DFT results

Cd3 Se2 Te1 (space group C2, monoclinic) | GGA-PBEsol | volume per atom 26.6 Å3/atom
In2SiO (space group Fdd2) | SevenNet-l3i5 (machine-learned potential) | volume per atom 22.8 Å3/atom
Ac1 Na1 Pb2 S4 (space group I4̄m2, tetragonal) | r²SCAN | volume per atom 26.8 Å3/atom
Bi1 Cd1 Cl6 Rb1 (space group P312, trigonal) | DFT-LDA | volume per atom 30.2 Å3/atom
Pt1 Ta1 (space group Pmma, orthorhombic) | EAM (force field) | volume per atom 16.7 Å3/atom
P2 Sn1 Sr2 (space group Cmc2₁, orthorhombic) | PET-OMat-S (machine-learned potential) | volume per atom 28.1 Å3/atom
As6 Mg1 Sc3 Zn5 (space group R3, rhombohedral) | GGA-PBEsol | volume per atom 18.8 Å3/atom
Al3 Ga1 In1 Sb5 (space group Imm2, orthorhombic) | PET-OMat-S (machine-learned potential) | volume per atom 31.4 Å3/atom
F2 H4 K3 Sc1 (space group P1̄, triclinic) | r²SCAN | volume per atom 17.8 Å3/atom
Bi1 Cl6 Co1 Tl1 (space group P312, trigonal) | HSE | volume per atom 31.6 Å3/atom
Pt1 Sn2 (space group P2₁/c, monoclinic) | r²SCAN | volume per atom 23.3 Å3/atom [measured: Pt1 Sn2 (Fm-3m): volume = 22.19 Å³/atom (diffraction)]
Ni3Ag5Au4In4 (space group P-43m) | GGA-PBEsol | volume per atom 16.4 Å3/atom